First-principles data

r²SCAN+SOC predicts that rock-salt scandium mononitride in Fm-3m, No. 225 has a calculated smallest direct gap of 1.282 eV. In experiments on ScN (Fm-3m), the smallest direct gap is 2.1 eV (rock-salt). PBE0@PBE gives GeSi₂O₆ in C2, No. 5 (+1.5% biaxial (001) strain at constant perpendicular cell length) a calculated smallest direct gap of 7.408 eV. HSE gives Ru₄Ge₃Si in R3, No. 146 (+2% biaxial (11-20) strain at constant perpendicular cell length) (remark: doubtful: the step to a band edge, which was taken from another method's bands, may not hold here) a calculated smallest direct gap of 0.698 eV. GGA-PBEsol gives AlSc₂YN₄ in Cm, No. 8 (under biaxial strain of -1.5% in the (100) plane) a calculated smallest direct gap of 1.198 eV. GFN1-xTB (tight binding) gives SnSi₅C₆ in Cm, No. 8 (under biaxial strain of -2.4% in the (001) plane) a calculated smallest direct gap of 2.754 eV. PBE+D3(BJ) gives 1T-hafnium disulphide ([1-100], [0001] shear strain component = +1.5%) a calculated smallest direct gap of 1.777 eV. LAK gives AlSc₅N₆ in C2/m, No. 12 a calculated smallest direct gap of 0.857 eV. HSE06@PBE predicts that HgNa₂O₂ in I4/mmm, No. 139 (under biaxial strain of +1.6% in the (001) plane) has a calculated smallest direct gap of 3.339 eV. PBE+D3 predicts that 1T-SnSe2 in P-3m1 (+6.75% shear strain between [11-20] and [1-100]) (remark: doubtful: the gap is so narrow that the bands may be crossed or inverted) has a calculated smallest direct gap of 0.811 eV. In the lab, unstrained SnSe2 (CdI2 type, P-3m1) shows a smallest direct gap of 1.97 eV (single crystal, 77 K, allowed direct transitions, optical absorption edge). GGA-PBE predicts that HfSi₂O₆ in C222, No. 21 has a calculated smallest direct gap of 5.203 eV. HSEsol predicts that GeSi₇ in Pm, No. 6 (in the SnSi₇ lattice) has a calculated smallest direct gap of 1.025 eV. r²SCAN predicts that half-Heusler MgLiP in F-43m, No. 216 (uniaxial strain ∥ [110]: +0.5%) has a calculated smallest direct gap of 3.110 eV. rev-vdW-DF2 gives cubic tungstic oxide (under uniaxial strain of +2% in the [001] direction, other dimensions fixed) a calculated smallest direct gap of 1.600 eV. Measurements on unstrained WO3 (P21/c) find a smallest direct gap of 3.5 eV (direct optical gap, photoelectrochemical). HSE06+D3(BJ) predicts that Al₂PSb in R3m, No. 160 (in the Al₂AsSb lattice) has a calculated smallest direct gap of 0.819 eV. LDA gives GaAlInAs₃ in Cm, No. 8 a calculated smallest direct gap of 0.456 eV. PBE0@PBE predicts that AlB₅N₆ in R32, No. 155 has a calculated smallest direct gap of 5.933 eV. GW (G0W0@PBE) gives beta-quartz germanium oxide a calculated smallest direct gap of 5.844 eV. Measurements on GeO2 (rutile, P42/mnm) find a band gap of 4.68 eV. HSE06@PBE predicts that Sn₃GeO₈ in C2/m, No. 12 (under biaxial strain of +4.5% in the (010) plane) has a calculated smallest direct gap of 2.363 eV. GW (G0W0@PBE) gives GaAlN2 in P3m1 (+1% biaxial strain in the (0001) plane) a calculated smallest direct gap of 4.020 eV. GW (G0W0@PBE) gives cubic perovskite caesium cadmium fluoride a calculated smallest direct gap of 7.469 eV. PBE+D3(BJ) gives GeSi₂N₄ in P2₁/m, No. 11 a calculated smallest direct gap of 3.707 eV. r²SCAN+rVV10 gives diboron triselenide in R-3c, No. 167 a calculated smallest direct gap of 1.233 eV. GGA-PBEsol gives Pb3S2Se in I4/mmm (+1% biaxial strain in the (001) plane) a calculated smallest direct gap of 0.224 eV. HSE06@PBE predicts that Hf3Si3N8 in R3 (+2.25% uniaxial strain along [0001]) has a calculated smallest direct gap of 4.009 eV. GGA-PBE predicts that a sheet of InGaSSe (-1.5% biaxial strain in its plane) has a calculated smallest direct gap of 1.338 eV. HSE06@PBE gives Ba2ZrPbO6 in P4/mmm a calculated smallest direct gap of 1.849 eV. HSE06@PBE gives SnHfSi2O8 in Imm2 (+1.6% biaxial strain in the (001) plane) a calculated smallest direct gap of 4.752 eV. GW (G0W0@PBE) predicts that ZrPtS4 in P2/m (+1.5% biaxial strain in the (100) plane) has a calculated smallest direct gap of 1.647 eV. HSE06@PBE predicts that ZnCdSe₂ in R3m, No. 160 (under biaxial strain of +1% in the (0001) plane) has a calculated smallest direct gap of 1.685 eV. As measured, unstrained ZnCdSe2 (alloy, F-43m) has a band gap of 2.1 eV (experimental value quoted from Adachi's 2009 compilation). HSE predicts that AlGa₂As₃ in P3m1, No. 156 (uniaxial strain ∥ [11-20]: -1%) has a calculated smallest direct gap of 1.606 eV. GGA-PBEsol gives Ge₃Si in P-4m2, No. 115 ([100], [001] shear strain component = +1.5%) a calculated smallest direct gap of 0.551 eV. HSE06+D3(BJ)-ATM gives In₂Ba₃O₅Cl₂ in I4/mmm, No. 139 a calculated smallest direct gap of 4.041 eV.